- ZrS<sub>2</sub>, two-dimensional (2D) nanosheet, -1% biaxial strain in its plane: DFT (PBE) (remark: without LO-TO splitting) highest phonon wavenumber at q = 0 (without LO–TO splitting) 341 cm-1
- AuInSe2 (P-4m2): MACE-MPA-0+D3(BJ) (machine-learned potential) (remark: without LO-TO splitting) highest phonon wavenumber at q = 0 (without LO–TO splitting) 185 cm-1
- L12 Cu<sub>3</sub>Ag (Pm-3m), -1% biaxial strain in the (001) plane: PET-OMat-S (machine-learned potential) (remark: without LO-TO splitting) highest phonon wavenumber at q = 0 (without LO–TO splitting) 221 cm-1
- orthorhombic CsHClF (Ima2), -1.5% biaxial strain in the (010) plane, other dimensions held: DFT (PBEsol) (remark: without LO-TO splitting) highest phonon wavenumber at q = 0 (without LO–TO splitting) 2336 cm-1
- orthorhombic Ba<sub>2</sub>TiSnO<sub>6</sub> (Amm2), +2.4% uniaxial strain along [100], other dimensions held: DFT (PBEsol) (remark: without LO-TO splitting) highest phonon wavenumber at q = 0 (without LO–TO splitting) 652 cm-1
- orthorhombic CsCdI<sub>2</sub>Br (Pmmm), +2.4% uniaxial strain along [010], other dimensions held: DFT (PBEsol) (remark: without LO-TO splitting) highest phonon wavenumber at q = 0 (without LO–TO splitting) 130 cm-1
- orthorhombic TiCoIrAl (Pmmm): MACE-MPA-0 (machine-learned potential) (remark: without LO-TO splitting) highest phonon wavenumber at q = 0 (without LO–TO splitting) 345 cm-1
- Ga2PAs (P3m1), on the lattice of In2PAs: DFT (PBE) (remark: without LO-TO splitting) highest phonon wavenumber at q = 0 (without LO–TO splitting) 271 cm-1
- monoclinic TiPt<sub>2</sub>Se<sub>4</sub>Te<sub>2</sub> (C2/m): PET-OMat-S (machine-learned potential) (remark: doubtful: it relaxed to a cell whose proportions differ from the given one's by over 8%; without LO-TO splitting) highest phonon wavenumber at q = 0 (without LO–TO splitting) 221 cm-1
- Ga4Sb3P (P-43m), on the lattice of In4Sb3P: DFT (PBE) (remark: without LO-TO splitting) highest phonon wavenumber at q = 0 (without LO–TO splitting) 205 cm-1
- rock-salt TiN (Fm-3m): GFN1-xTB (tight binding) (remark: without LO-TO splitting) highest phonon wavenumber at q = 0 (without LO–TO splitting) 289 cm-1
- monoclinic TaNbP<sub>2</sub> (Cm): DFT (PBEsol) (remark: without LO-TO splitting) highest phonon wavenumber at q = 0 (without LO–TO splitting) 430 cm-1
- HfTiO4 (I-4m2), +1.5% biaxial strain in the (001) plane: PET-MAD-S 1.6 (machine-learned potential) (remark: without LO-TO splitting) highest phonon wavenumber at q = 0 (without LO–TO splitting) 640 cm-1
- trigonal Hf<sub>2</sub>V (P-3m1): PET-OMat-S (machine-learned potential) (remark: without LO-TO splitting) highest phonon wavenumber at q = 0 (without LO–TO splitting) 294 cm-1
- hexagonal ZrC (P6<sub>3</sub>/mmc), at 15 GPa: PET-OMat-S (machine-learned potential) (remark: without LO-TO splitting) highest phonon wavenumber at q = 0 (without LO–TO splitting) 636 cm-1
- orthorhombic CSiO<sub>4</sub> (Cmmm): MACE-MPA-0 (machine-learned potential) (remark: doubtful: it relaxed to a cell whose proportions differ from the given one's by over 8%; without LO-TO splitting) highest phonon wavenumber at q = 0 (without LO–TO splitting) 1005 cm-1
- trigonal Cd<sub>2</sub>HgS<sub>2</sub>Se (P3m1), +0.8% biaxial strain in the (0001) plane: PBE+D3(BJ) (remark: without LO-TO splitting) highest phonon wavenumber at q = 0 (without LO–TO splitting) 284 cm-1
- tetragonal TiHfCN (P4/mmm), +2% biaxial strain in the (001) plane, other dimensions held: PET-OMat-S (machine-learned potential) (remark: without LO-TO splitting) highest phonon wavenumber at q = 0 (without LO–TO splitting) 567 cm-1
- hexagonal BN, +1.6% uniaxial strain along [11-20]: GFN1-xTB (tight binding) (remark: without LO-TO splitting) highest phonon wavenumber at q = 0 (without LO–TO splitting) 1235 cm-1; vs experiment: unstrained BN (hexagonal, AA' stacking, P63/mmc): highest zone-centre phonon = 1367 cm⁻¹ (infrared spectroscopy)
- cubic Cs<sub>2</sub>AgYCl<sub>6</sub> (Fm-3m), +1% biaxial strain in the (001) plane: DFT (PBEsol) (remark: without LO-TO splitting) highest phonon wavenumber at q = 0 (without LO–TO splitting) 291 cm-1
- β-SbO<sub>2</sub>: PBE+D4 (remark: without LO-TO splitting) highest phonon wavenumber at q = 0 (without LO–TO splitting) 695 cm-1
- coesite (SiO<sub>2</sub>), -3% biaxial strain in the (001) plane: non-SCC DFTB (tight binding) (remark: without LO-TO splitting) highest phonon wavenumber at q = 0 (without LO–TO splitting) 1314 cm-1; vs experiment: unstrained SiO2 (P42/mnm): highest zone-centre phonon = 966.2 cm⁻¹ (Raman)
- trigonal Te (P3<sub>1</sub>21): DFT-LDA (remark: without LO-TO splitting) highest phonon wavenumber at q = 0 (without LO–TO splitting) 124 cm-1; vs experiment: highest zone-centre phonon = 140 cm⁻¹ (trigonal, 300 K, Raman scattering)
- tetragonal HfO<sub>2</sub> (P4<sub>2</sub>/nmc), +0.75% biaxial strain in the (001) plane: DFT (PBE) (remark: without LO-TO splitting) highest phonon wavenumber at q = 0 (without LO–TO splitting) 646 cm-1; vs experiment: unstrained HfO2 (monoclinic, P21/c): highest zone-centre phonon = 774 cm⁻¹ (highest Raman-active mode, Raman spectroscopy)
- orthorhombic SnSiO<sub>4</sub> (Cmmm): rigid-ion Morse (force field) (remark: without LO-TO splitting) highest phonon wavenumber at q = 0 (without LO–TO splitting) 939 cm-1
- ZrNb3O8 (Cmmm): MACE-MPA-0 (machine-learned potential) (remark: without LO-TO splitting) highest phonon wavenumber at q = 0 (without LO–TO splitting) 559 cm-1
- tetragonal Li<sub>3</sub>SbO<sub>4</sub> (I4/mmm), +0.8% biaxial strain in the (001) plane: DFT (PBEsol) (remark: without LO-TO splitting) highest phonon wavenumber at q = 0 (without LO–TO splitting) 706 cm-1
- hexagonal TaNbN<sub>2</sub> (P-6m2): DFT (PBEsol) (remark: without LO-TO splitting) highest phonon wavenumber at q = 0 (without LO–TO splitting) 664 cm-1
- Ni2AsSb (P-6m2): MACE-MPA-0 (machine-learned potential) (remark: without LO-TO splitting) highest phonon wavenumber at q = 0 (without LO–TO splitting) 260 cm-1
- tetragonal BaPbTi<sub>2</sub>O<sub>6</sub> (P4/mmm): DFT (PBEsol) (remark: without LO-TO splitting) highest phonon wavenumber at q = 0 (without LO–TO splitting) 686 cm-1
- cubic SrCaFeTaO<sub>6</sub> (F-43m): MACE-MPA-0 (machine-learned potential) (remark: without LO-TO splitting) highest phonon wavenumber at q = 0 (without LO–TO splitting) 781 cm-1
- trigonal AgSbSeTe (P3m1), +2% biaxial strain in the (0001) plane: DFT (PBE) (remark: without LO-TO splitting) highest phonon wavenumber at q = 0 (without LO–TO splitting) 138 cm-1